* ordered Ge0.9Si0.1 (space group #119): PBEsol (remark: doubtful: the gap is so narrow that the bands may be inverted) harmonic mean of the directional hole effective masses 0.037 mₑ
* LaZrNO2 (space group #24): r2SCAN calculated band gap 2.66 eV [experiment: LaZrNO2 (Pnma): band gap 2.8 eV]
* Pt7Rh3 (space group #156): PBEsol volume 14.7 Å^3/atom
* Pd3Nb2Se8 (space group #55): PBEsol (remark: doubtful) harmonic mean of the directional hole effective masses 0.797 mₑ